LDA predicts that the In<sub>2</sub>GaAsSb<sub>2</sub> (11-20) surface in P3m1 (4.5 Å film) has a calculated minimum direct band gap of 1.473 eV.
PBE predicts that Sc substituting for Hf in HfGeO4 in I41/a (1 in 4) has a substitutional energy of 2.6 eV.
r²SCANh gives the La<sub>3</sub>YO<sub>6</sub> (11-20) surface in P3m1 (3.8 Å film) an electron affinity (EA) of 0.9 eV.
HSE06 gives the WZ AlAs (11-20) surface (10.0 Å film) an electron affinity (EA) of 3.7 eV. In experiments on AlAs (zincblende, F-43m), the electron affinity is 3.5 eV (298 K).
LDA predicts that the HfTiN (100) surface in Cmmm (13.9 Å film) has an E<sub>vac</sub> − E<sub>F</sub> of 3.1 eV.
PBE predicts that the neutral copper interstitial in NiSb<sub>2</sub>O<sub>4</sub> in P4<sub>2</sub>/mbc (28-atom cell) (remark: not the ground state) has a greatest distance moved by any host atom of 0.167 Å.
PBEsol gives α-Ge a modulus of rigidity (Hill average) of 44.31 GPa, an isotropic Young's modulus in the Voigt–Reuss–Hill (VRH) scheme of 108.9 GPa, an elastic tensor component C<sub>11</sub> of 111.4 GPa, an elastic tensor component C<sub>12</sub> of 44.67 GPa, an elastic tensor component C<sub>44</sub> of 53.59 GPa and a Poisson's ratio (Voigt–Reuss–Hill average) of 0.229. Measurements on it find a shear modulus of 56.46 GPa, a Young's modulus of 131.6 GPa (isotropic aggregate from single-crystal elastic constants), a C11 of 128.9 GPa (single crystal, 298 K), a C12 of 47.9 GPa (single crystal, 293 K, ultrasonic), a C44 of 68.3 GPa (diamond, 298 K, ultrasound) and a Poisson's ratio of 0.26 (diamond, 300 K).
GFN1-xTB (tight binding) gives AlGa3As3Sb in Pmm2 a B<sub>0</sub> of 59 GPa.
TPSS gives HfZrSO<sub>3</sub> in Amm2 (remark: doubtful: it includes the strain energy of another functional's geometry) an E<sub>f</sub> of -2.9 eV per atom.
rev-vdW-DF2 predicts that a two-dimensional (2D) nanosheet of Bi<sub>3</sub>SbTe<sub>6</sub> in Pm (2 layers) (remark: doubtful) has an electron affinity (EA) of 4.6 eV.
PBE predicts that MnFeNi in P3m1 has a density of states within about 0.4 eV of the Fermi energy of 1.467 states/eV per atom.
PBE0 gives SnPb<sub>3</sub>S<sub>4</sub> in Pm-3m (remark: doubtful: it includes the strain energy of another functional's geometry) an energy of mixing ΔE<sub>mix</sub> (reference states: PbS and SnS, both in space group Fm-3m) of 23.83 meV/atom.
LDA gives nitrogen substituting for carbon in a sheet of YCBr (12.5% N) (remark: doubtful) an E<sub>vac</sub> − E<sub>F</sub> of 4.9 eV.
SevenNet-l3i5 (machine-learned potential) gives LiNO2 (110) in Imm2, no. 44 (13.9 Å thick layer) a specific surface energy of 0.1 J m-2.
LDA predicts that a two-dimensional (2D) nanosheet of SnPt<sub>2</sub>Se<sub>6</sub> in C2/m (1 layer) has a calculated energy gap of 1.0 eV.
r2SCAN gives bismuth substituting for antimony in pyrite-type AuSb<sub>2</sub> (12.5% Bi) a lattice parameter a of 6.764 Å, an average bond length at the dopant site (4 nearest neighbors) of 2.892 Å and a ΔV<sub>atom</sub>/V<sub>atom</sub> of 1.388 %.
HSE03 predicts that the Al<sub>2</sub>InGa<sub>3</sub>Sb<sub>6</sub> (010) surface in Cm (6.6 Å film) has an E<sub>vac</sub> − E<sub>VBM</sub> of 5.0 eV.
PBEsol gives GdN in Fm-3m a lattice parameter a of 4.925 Å, a crystallographic density D<sub>x</sub> of 9.524 g/cc, an average nearest-neighbour interatomic distance of 2.462 Å and a shortest interatomic contact of 2.462 Å. Experiment gives it a = 4.98 Å and a density of 9.1 g/cm³ (NaCl type).
r2SCAN gives Sn2PtS3Se3 in Cm a calculated energy gap of 1.2 eV.
optB88-vdW gives the CoAg (11-20) surface in P-6m2 (7.9 Å film) an E<sub>vac</sub> − E<sub>F</sub> of 4.2 eV.
PBE gives SnSi<sub>2</sub>Ge<sub>3</sub> in P3m1 (remark: doubtful) a density of states within about 0.2 eV of the Fermi energy of 0.047 states/eV per atom.
PBE gives a neutral gallium self-interstitial in Y<sub>2</sub>CoGa<sub>8</sub> in P4/mmm (33-atom cell) a density of states within about 0.4 eV of the Fermi energy of 0.384 states/eV per atom.
PET-OMat-S (machine-learned potential) gives OsFe<sub>2</sub>NiB<sub>4</sub> in Pm a B<sub>0</sub> of 255 GPa.
r2SCAN predicts that LuBiAl<sub>2</sub>O<sub>6</sub> in R3 has a largest normal-mode wavenumber at the simulation cell's Brillouin-zone center of 750.7 1/cm and an energy of mixing ΔE<sub>mix</sub> (reference states: BiAlO<sub>3</sub> and LuAlO<sub>3</sub>, both in space group R3c) of 22.35 meV/atom.